Computed values

Formula & Symmetry & Method & Average volume per atom [A^3/atom] & expt. \\
\hline
SrSeO$_3$ & Pnma, No. 62 & r2SCAN+D3(BJ)-ATM & 15 & SrSeO3 (P21/m): volume = 15.29 Å³/atom (295 K, diffraction) \\